Computed values

When fluorite CdF<sub>2</sub> (Fm-3m) is calculated with DFT (PBEsol), the atomic volume is 13 A^3/atom. Measurements on it find a volume of 13.03 Å³/atom (diffraction). We ran PET-MAD-S 1.6 (machine-learned potential) on trigonal CaScPt<sub>2</sub>Ga<sub>2</sub> (P-3m1) and found that its lowest zone-center optical phonon frequency (negative if imaginary) is 66.89 1/cm. When Y2Zn6Mg (P-3m1) is calculated with PET-MAD-S 1.6 (machine-learned potential), the formation energy from the elements is -0.3 eV atom⁻¹. We ran DFT (PBEsol) on Sr2InTaO6 (C2/m) and found that its a-axis lattice constant is 9.901 Å, its lattice parameter b is 5.736 Å, its cell length c is 5.777 Å, its crystal density is 7.037 g cm⁻³, its nearest-neighbor distance averaged over all atoms is 2.102 Å and its conventional unit cell angle β is 125.3 deg. When TiP (Fm-3m) (on the lattice of AlP) is calculated with DFT (PBEsol) (remark: without LO-TO splitting), the top zone-centre optical mode is 321 1/cm. When rhombohedral WPd<sub>4</sub> (R-3m) is calculated with HISS, the density of states within about 0.2 eV of the Fermi energy is 0.687 states/eV per atom. When orthorhombic Cd<sub>2</sub>HgSTe<sub>2</sub> (Imm2) is calculated with TASK, the electron band mass is 0.10 mₑ. We ran HSEsol on tetragonal Cu<sub>2</sub>HgPbS<sub>4</sub> (I-42m) and found that its density of states within about 0.2 eV of the Fermi energy is 0.018 states/eV per atom. When tetragonal BaBiO<sub>2</sub>I (I4mm) is calculated with SevenNet-0 (machine-learned potential), the atomic volume is 26 A^3/atom. In experiments on BaBiO2I (Cmcm), the volume is 24.69 Å³/atom (diffraction). We ran DFT (r2SCAN) on WCuAl4 (P4/mmm) and found that its room-temperature resistivity is 22 micro-ohm cm. We ran DFT (LDA) on monoclinic Mg<sub>2</sub>BrI<sub>3</sub> (Pm) (remark: without LO-TO splitting) and found that its top zone-centre optical mode is 278 1/cm. We ran DFT (r2SCAN) on trigonal In<sub>5</sub>GaP<sub>4</sub>As<sub>2</sub> (P3m1) and found that its electron band mass is 0.06 mₑ. We ran PET-MAD-S 1.6 (machine-learned potential) on Li2 Rb1 Sb1 (R$\bar{3}$m, no. 166) and found that its atomic volume is 30 A^3/atom. When CoPdO2 (R-3m) (on the lattice of RhPdO2) is calculated with vdW-DF3-opt1, the density of states within about 0.2 eV of the Fermi energy is 0.395 states/eV per atom and the mean magnitude of the group velocity on the Fermi surface is 2.598 10⁵ m/s. We ran hybrid DFT (HSE06) on tetragonal Ga<sub>2</sub>S<sub>2</sub>Se (I4<sub>1</sub>md) and found that its a-axis lattice constant is 6.925 Å, its cell length c is 10.56 Å, its crystal density is 3.705 g cm⁻³, its nearest-neighbor distance averaged over all atoms is 2.306 Å and its mean nearest-neighbour (NN) distance of sulfur for a coordination number of 3 is 2.329 Å. We ran PET-OMat-S (machine-learned potential) on 2H-YCuO<sub>2</sub> (P6<sub>3</sub>/mmc) (+0.8% [0001] uniaxial strain) and found that its E<sub>strain</sub> is 0.651 meV/atom and its σ (uniaxial, tension positive) is 1.710 GPa. When Y2TeSe (R3m) (+1.5% uniaxial strain along [11-20]) is calculated with r2SCAN+SOC (remark: doubtful), the mean magnitude of the group velocity on the Fermi surface is 2.807 10⁵ m/s. We ran AM05 on orthorhombic VAg<sub>4</sub> (Fmmm) (remark: doubtful: a missing or small moment may come from starting with too little spin, or none) and found that its density of states within about 0.4 eV of the Fermi energy is 0.755 states/eV per atom. We ran rVV10 on monoclinic NbWO<sub>4</sub> (P2/m) and found that its ⟨d⟩ from the O site to its 3 NNs is 2.085 Å. We ran LAK on tetragonal Au<sub>2</sub>Pd<sub>2</sub>SnSb (I4mm) (remark: doubtful: it includes the strain energy of another functional's geometry) and found that its formation energy from the elements is -0.1 eV atom⁻¹. We ran hybrid DFT (HSE06) on orthorhombic In<sub>2</sub>TaAsO<sub>8</sub> (Cmmm) (lattice parameters set to Ga<sub>2</sub>TaAsO<sub>8</sub> values) and found that its calculated minimum vertical band gap is 3.783 eV. We ran DFT (PBEsol) on rhombohedral Ta<sub>2</sub>PtAl<sub>3</sub> (R-3m) and found that its atomic volume is 15 A^3/atom. When trigonal Ta<sub>2</sub>CO (P3m1) is calculated with DFT (LDA), the lowest zone-center optical phonon frequency (negative if imaginary) is 97.69 1/cm. When monoclinic InAl<sub>3</sub>BiAs<sub>3</sub> (Pm) is calculated with DFT (r2SCAN), the calculated electronic band gap is 0.6 eV. When monoclinic Al<sub>2</sub>Te<sub>2</sub>BrI (Cm) is calculated with rVV10, the bulk elastic modulus is 17 GPa. When BaSr (P-6m2) is calculated with hybrid DFT (HSE06), the density of states within about 0.2 eV of the Fermi energy is 1.277 states/eV per atom and the mean magnitude of the group velocity on the Fermi surface is 2.614 10⁵ m/s. When KInSiGeO6 (C2) is calculated with DFT (PBEsol), the atomic volume is 13 A^3/atom. When tetragonal AgMg<sub>2</sub>GaO<sub>4</sub> (I-42m) (+3.38% shear, axes [001] and [100]) is calculated with DFT (r2SCAN), the lowest zone-center optical phonon frequency (negative if imaginary) is 88.85 1/cm. When MgAuIn (F-43m) is calculated with DFT (PBEsol), the formation energy from the elements is -0.4 eV atom⁻¹. When orthorhombic Ru<sub>2</sub>CuPtO<sub>8</sub> (Immm) (biaxially strained by -1% in the (100) plane) is calculated with DFT (PBEsol), the density of states within about 0.4 eV of the Fermi energy is 0.625 states/eV per atom, the E<sub>strain</sub> is 1.996 meV/atom and the direction-averaged in-plane stress σ<sub>ip</sub> (positive for tension) is -3.190 GPa. When BaAl2SiSe6 (P1) is calculated with hybrid DFT (HSE06), the calculated electronic band gap is 3.3 eV. We ran GW (G0W0@HSE06) on orthorhombic Hg<sub>2</sub>Cd<sub>2</sub>SeTe<sub>3</sub> (Fmm2) and found that its calculated minimum vertical band gap is 0.637 eV.